With GGA-PBEsol, we obtain for Ni5AuSn2 [Amm2] (on the lattice of Cu5AuSn2) a mean nearest-neighbour distance of 2.644 Å and a mean distance between the nickel site and the 12 closest atoms of 2.746 Å.

With DFT-LDA, we obtain for B2 MnPt [Pm-3m] (remark: not the ground state; doubtful) a mean density of states in a window of roughly ±0.2 eV centred on E_F of 0.915 states/eV per atom, an average v_F of 3.662 10⁵ m/s and a spin polarisation near the Fermi level of -38.43 %.

Calculations on MnFePdPt [Pmm2] (keeping the MnFePdNi lattice) with GGA-PBEsol yield a mean nearest-neighbour distance of 2.581 Å and a mean distance between the platinum site and the 12 closest atoms of 2.609 Å.

With GGA-PBEsol, we obtain for ordered Hf0.25Ti0.75Si2 [Amm2] a mean density of states in a window of roughly ±0.4 eV centred on E_F of 0.278 states/eV per atom.

Calculations on Cu3Au-type HfIr3 with GGA-PBE yield a lattice constant a of 3.964 Å, a ρ_calc of 20.12 g/cm3 and a mean nearest-neighbour distance of 2.803 Å. Measurements on it find a = 3.926 Å (diffraction).

Calculations on a nanosheet of GaAsP2 with HSE06@PBE yield a calculated band gap E_g of 1.09 eV.

Calculations on TiW2MoS8 [P3m1] (uniaxial [11-20] strain of -1.5%) with DFT-LDA (remark: doubtful: the average over energy may be far from the value at the Fermi level itself, and can even change the other way) yield a mean density of states in a window of roughly ±0.4 eV centred on E_F of 0.141 states/eV per atom.

Calculations on InGa2AlO6 [Cm] with SevenNet-l3i5 (machine-learned potential) yield a formation energy from the elements of -1.94 eV atom⁻¹.

With GGA-PBEsol, we obtain for ZrTaC2 [P4/mmm] (under biaxial strain of -1.6% in the (001) plane) a mean density of states in a window of roughly ±0.2 eV centred on E_F of 0.277 states/eV per atom, an average v_F of 7.547 10⁵ m/s, a total energy per atom referenced to zero strain of 14.44 meV/atom and an average in-plane stress (σ_xx + σ_yy)/2 (tensile > 0) of -12.17 GPa.

With r2SCAN+rVV10, we obtain for TiTaRuCo5 [Pmm2] a mean density of states in a window of roughly ±0.2 eV centred on E_F of 0.962 states/eV per atom.

With GGA-PBE, we obtain for rhombohedral Sb [R-3m] (+1% biaxial strain in the (0001) plane) a total energy per atom referenced to zero strain of 1.719 meV/atom and an average in-plane stress (σ_xx + σ_yy)/2 (tensile > 0) of 0.868 GPa.

Calculations on Zr4AlGe [P-6m2] with PET-OMAD-S (machine-learned potential) yield a volume of 19.4 Å3/atom.

With vdW-DF2, we obtain for ReSTe [P63mc] (remark: doubtful: it relaxed to a cell whose proportions differ from the given one's by over 8%) a mean density of states in a window of roughly ±0.2 eV centred on E_F of 1.140 states/eV per atom.

Calculations on ordered Ga0.5Al1.5O3 [R-3] (ordered, space group R-3, 12% unlike pairs) with GGA-PBEsol yield an energy relative to the ordered R3 structure of 1.297 meV/atom.

Calculations on Fe3PtNi2 [P4/mmm] (keeping the Fe3PtPd2 lattice) with LAK yield a calculated band gap E_g of 0.00 eV.

Calculations on HfZr2O6 [Immm] (under 8 GPa) with GGA-PBE yield a calculated band gap E_g of 3.63 eV.

With MACE-MPA-0 (machine-learned potential), we obtain for Li3Ag [Fm-3m] (+0.8% biaxial strain in the (001) plane) a total energy per atom referenced to zero strain of 0.038 meV/atom and an average in-plane stress (σ_xx + σ_yy)/2 (tensile > 0) of 0.050 GPa.

With r2SCAN meta-GGA, we obtain for HfTaSi [Amm2] (uniaxial [010] strain of +3%) a mean density of states in a window of roughly ±0.2 eV centred on E_F of 0.675 states/eV per atom.

With MACE-MPA-0 (machine-learned potential), we obtain for ZrPtSi2 [Pmn21] (under biaxial strain of -3% in the (001) plane) a volume of 15.5 Å3/atom.

Calculations on Ga5As4Sb [R3m] (-1.2% uniaxial strain along [0001]) with GGA-PBEsol yield a volume of 23.7 Å3/atom.

Calculations on demicheleite-(Cl) (BiSCl) (under biaxial strain of +0.5% in the (001) plane) with PBE+D3(BJ) yield an electron effective mass m* of 0.83 m₀.

Calculations on TiFe2Pd [P4mm] with GGA-PBEsol yield a calculated band gap E_g of 0.00 eV.

Calculations on wurtzite CdS [P63mc] with r2SCAN meta-GGA yield a calculated smallest direct gap of 1.620 eV. Experiment gives CdS (P63mc) a band gap of 2.58 eV (at 1.3 K).

With TPSS, we obtain for Ge7C [P3m1] (remark: doubtful) a mean density of states in a window of roughly ±0.2 eV centred on E_F of 0.086 states/eV per atom.